Calculated properties

Formula, Symmetry, Case, Method, Remark, Result, expt.
Mn6SSe2Te3, #6, -, AM05, not the ground state; doubtful: it includes the strain energy of another functional's geometry, energy of formation -0.01 eV per atom, -
LuTiGa, P4/nmm, -, DFT-r2SCAN, -, "resistivity times mean free path, ρλ (along c) 24.06 10⁻¹⁶ Ω m²", -
silicon phosphide (SiP), #160, -, DFT-HSE06, -, calculated smallest direct gap 2.676 eV, SiP (Cmc21): band gap 1.71 eV
MgCdSi2P4, #82, -, PET-MAD-S 1.6 (machine-learned potential), -, elastic constant C44 53.26 GPa; Poisson's ratio (Hill average) 0.283; longitudinal speed of sound in a polycrystal 6.374 km/s; transverse speed of sound in a polycrystal 3.505 km/s; elastic Debye temperature 420.9 K, -
YAuZnAl2, #107, -, DFT-HSE06, -, density of states within about 0.2 eV of the Fermi level 0.319 states/eV per atom, -
rubidium tetrachlorozincate (Rb2ZnCl4), #139, -, GW (G0W0 from HSE06), -, calculated smallest direct gap 6.869 eV, -
LaMo2Si2C, #123, -, HSE12s, -, calculated band gap 0.00 eV, -
CsNbS2, #187, -, MACE-MPA-0+D3(BJ) (machine-learned potential), without LO-TO splitting, top optical phonon 375 cm⁻¹, -
PtN2O2, #166, +3% equibiaxial strain in (0001), BEEF-vdW, -, volume 15.7 Å³ per atom, -
Rb2AlF6, #164, using the K2AlF6 cell parameters, DFT-r2SCAN, without LO-TO splitting, top optical phonon 610 cm⁻¹, -
NbNiSi, #139, -, DFT-r2SCAN, -, density 7.385 g/cm³; mean distance to the nearest neighbour 2.427 Å; lattice constant a 3.563 Å; lattice constant c 12.73 Å; mean distance from the Nb site to its 9 nearest neighbours 2.725 Å, -
Sc4AsSe3, Cmmm, "+3% biaxial strain in the (001) plane, other dimensions held", DFT-r2SCAN, without LO-TO splitting, top optical phonon 245 cm⁻¹, -
K5AuO2Se, #123, -, DFT-HSE06, -, calculated smallest direct gap 2.717 eV, -
Al4SiC4, P63mc, +3% uniaxial strain along [1-100], MS2, -, "energy relative to the unstrained cell 9.840 meV/atom; uniaxial stress, positive in tension 9.360 GPa", -
Pd2InAl, #123, -, DFT-r2SCAN, without LO-TO splitting, top optical phonon 282 cm⁻¹, -
Ga2S3, Cm, -, DFT-r2SCAN, -, volume 24.2 Å³ per atom, "Ga2S3 (Cc): volume 21.34 Å³/atom (294 K, diffraction)"
YScIn2N4, #166, -, DFT-PBEsol, without LO-TO splitting, top optical phonon 578 cm⁻¹, -
In2ZnGeN4, #82, -, DFT-PBEsol, -, lowest optical phonon at the zone centre (negative if imaginary) 131.3 cm⁻¹, -
V3C2N, Immm, +1% biaxial strain in the (001) plane, DFT-PBEsol, -, "density of states within about 0.2 eV of the Fermi level 0.622 states/eV per atom; energy relative to the unstrained cell 3.540 meV/atom; mean in-plane stress, positive in tension 6.555 GPa", -
15R-SiC, R3m, +0.8% uniaxial strain along [11-20], SevenNet-l3i5 (machine-learned potential), -, volume 10.5 Å³ per atom, unstrained SiC (P3m1): volume 10.34 Å³/atom (diffraction)
Pb3SnS4, #12, -, DFT-HSE06, -, calculated smallest direct gap 0.519 eV, -
PbSn2ZnS4, #8, -1.5% equibiaxial strain in (100), DFT-r2SCAN, -, "energy relative to the unstrained cell 1.852 meV/atom; mean in-plane stress, positive in tension -0.786 GPa", -
Al6As5Sb, #156, -1.5% equibiaxial strain in (0001), DFT-HSE06, -, calculated smallest direct gap 1.564 eV, -
TiNiSi2, P4/nmm, -, DFT-r2SCAN, -, density of states within about 0.2 eV of the Fermi level 0.691 states/eV per atom, -